Simulation summary

Compound, Symmetry, System, observed, Theory, Remark, Work function [eV]
orthorhombic FeB(001) slab, Pnma, thickness t = 4.0 Å, FeB (Pnma): work function 3.6 eV, revPBE, -, 4.47
cubic Mo(110) slab, Im-3m, thickness t = 8.9 Å, work function 4.95 eV ((110) face), GGA-PBEsol, -, 4.69
orthorhombic PtPdGeSi(100) slab, Pmn21, thickness t = 8.9 Å, -, GGA-PBEsol, -, 4.81
NiSi, -, "thin (100)-oriented layer, around 8 angstroms thick, outermost silicon swapped out for germanium", -, GGA-PBEsol, -, 4.77
orthorhombic Ti4NbN5(001) slab, Immm, thickness t = 7.6 Å, -, PW91, -, 2.84
L11 PtCu, R-3m, "(11-20) surface, 5.5 Å film", -, LDA, -, 5.42
orthorhombic Ti3CN2(010) slab, Immm, thickness t = 6.3 Å, -, LDA, -, 3.53
SnMgTiTe4, -, "neutral Vac(Ti) in a sheet, 28-atom supercell", -, GGA-PBE, doubtful, 5.04